Calculated properties

stannite Cu₂HgSnS₄, +2% [110] uniaxial strain by r²SCAN => unit-cell edge length a 5.647 angstrom, c-axis lattice parameter 10.78 angstrom, ρ 5.556 g cm⁻³, ⟨dNN⟩ 2.363 angstrom, distance from copper to the closest atom in its first coordination shell 2.311 angstrom, longest Cu–X distance (X = first-shell neighbor) 2.319 angstrom [measured: unstrained Cu2HgSnS4 (tetragonal, I-42m): a = 5.58 Å, density 5.66 g/cm³ (calculated from X-ray cell)]
B₂Al₄P₅As (P3m1) by r²SCAN => lowest optical phonon frequency at Γ (imaginary shown as negative) 62.34 cm⁻¹
PbTe (P63/mmc) by LDA => lowest optical phonon frequency at Γ (imaginary shown as negative) 37.45 cm⁻¹
ordered Ba₀.₅Ca₀.₅FBr (P4mm), using the BaSrF₂Br₂ cell parameters by HSE06 => calculated smallest direct gap 5.762 eV
HfPtNiCu (F4̄3m) by HSE06 => mean density of states in a window of roughly ±0.2 eV centred on EF 0.469 states/eV per atom, Fermi velocity averaged over the Fermi surface 6.366 10⁵ m/s
KLiO (F4̄3m), using the LiAgO cell parameters by MACE-MPA-0+D3(BJ) (machine-learned potential) => lowest optical phonon frequency at Γ (imaginary shown as negative) 271.7 cm⁻¹
KGeO₃ (P4mm) by r²SCAN (remark: doubtful) => product of resistivity and electron mean free path along the c direction 121.6 10⁻¹⁶ Ω m²
Zr₄C₂AsSe (P6̄m2) by r²SCAN => mean density of states in a window of roughly ±0.2 eV centred on EF 0.367 states/eV per atom
AgAlTeSe (Pm) by r²SCAN => mean density of states in a window of roughly ±0.4 eV centred on EF 0.057 states/eV per atom, highest Γ-point phonon frequency of the simulation cell 406.4 cm⁻¹, ΔH_mix relative to AgAlTe₂ (Pmn21) and AgAlSe₂ (Pmn21) 17.01 meV atom⁻¹
LaPd2GeSi (I4mm), on the lattice of LaCu2GeSi by r²SCAN (remark: without LO-TO splitting) => top zone-centre optical mode 361 cm⁻¹
ZnRuGa (Cmcm) by PBEsol => bulk resistivity at room temperature 42 μΩ·cm
Mg₂ScTaO₆ (R3), +0.75% (0001) biaxial strain by PBEsol => calculated energy band gap 4.4 eV
LaAu2ZnGa (I-4m2), on the lattice of SrAu2ZnGa by HSE06 => mean density of states in a window of roughly ±0.2 eV centred on EF 0.558 states/eV per atom
ordered Sc₀.₂₅Ga₀.₅Al₀.₂₅N (P4̄m2) by PBE0 => calculated smallest direct gap 4.542 eV
Heusler CrFe₂Ga by r²SCAN (remark: doubtful) => ρ 7.956 g cm⁻³, ⟨dNN⟩ 2.510 angstrom, unit-cell edge length a 5.798 angstrom, average Fe-site bond length (8 nearest neighbors) 2.510 angstrom [measured: a = 5.824 Å (diffraction)]
In2AlP2As (I-4m2), +1.6% biaxial strain in the (001) plane, other dimensions held by r²SCAN => ΔE vs. the undeformed cell 6.054 meV atom⁻¹, average in-plane stress (σxx + σyy)/2 (tensile > 0) 2.402 GPa
PdPtSi₂ (Pmc2₁) by PET-OMat-S (machine-learned potential) => K0 159 GPa
In₃Ga₃SSe₅ (Cm), +0.5% (001) biaxial strain by SevenNet-0+D3(BJ) (machine-learned potential) => lowest optical phonon frequency at Γ (imaginary shown as negative) 34.49 cm⁻¹
Ti₂CGe MAX phase by rev-vdW-DF2 => mean density of states in a window of roughly ±0.2 eV centred on EF 0.413 states/eV per atom
HfTa (Fd-3m) by PET-OMAD-S (machine-learned potential) (remark: without LO-TO splitting) => top zone-centre optical mode 141 cm⁻¹
Cd3HgSe2Te2 (P3m1) by CAM-B3LYP => calculated energy band gap 2.8 eV
BaIn2Ga2 (I4/mmm), at 4 GPa by HSEsol+SOC => calculated energy band gap 0.0 eV
kesterite-type Cu₂ZnSnSe₄, +0.5% (100) biaxial strain by HSE06 => calculated smallest direct gap 0.900 eV, ΔE vs. the undeformed cell 0.207 meV atom⁻¹, average in-plane stress (σxx + σyy)/2 (tensile > 0) 0.353 GPa [measured: unstrained Cu2ZnSnSe4 (kesterite, I-4): band gap 1.05 eV (direct, at zone centre, diffuse reflectance and transmission)]
B1 InN, -2.4% equibiaxial strain in (110), other strain components zero by SOGGA => ΔE vs. the undeformed cell 21.66 meV atom⁻¹, average in-plane stress (σxx + σyy)/2 (tensile > 0) -11.99 GPa